Simulation summary

With vdW-DF3-opt2, we obtain for TaSeS (P6₃mc, No. 186) a volume per atom of 20.2 Å3/atom.

Calculations on ScCoP (Pnma, No. 62) with r2SCAN meta-GGA yield a ΔHf of -1.15 eV per atom.

With r2SCAN meta-GGA, we obtain for scheelite-type LaAsO₄ (remark: without LO-TO splitting) a highest Γ-point phonon frequency of 829 cm-1.

With r²SCAN, of the electrons alone, at long wavelengths, we obtain for Li4NBr (R-3m) a n of 1.987 and a birefringence Δn of 0.023.

Calculations on Mg₂Rh₄PdB₂As (P4/mbm, No. 127) with PBEsol, Reuss's bound at 300 K yield a bulk modulus in the Reuss approximation at room temperature calculated with the PBEsol functional of 174.9 GPa.

As measured, KAsF6 (R-3) has a highest zone-centre phonon of 703 cm⁻¹ (powder, infrared absorption). Calculations on KAsF₆ (R3̄, No. 148) with r2SCAN meta-GGA (remark: without LO-TO splitting) yield a highest Γ-point phonon frequency of 678 cm-1.

In experiments on HgIn2S4 (Fd-3m), the band gap is 2.0 eV (spinel, 300 K, direct, optical). With HSE06 hybrid DFT, we obtain for spinel HgIn₂S₄ a calculated E_gap of 1.42 eV.

Calculations on CsLiO (P2₁/c, No. 14) with r2SCAN meta-GGA yield a pressure dependence of the mean index of refraction d⟨n⟩/dP of 53.49 10⁻³ per GPa, a maximum stress-optic constant C of 44.12 per TPa and a largest Brillouin scattering figure of merit n⁷p²/ρv of 198.5 10⁻⁹ m² s/kg.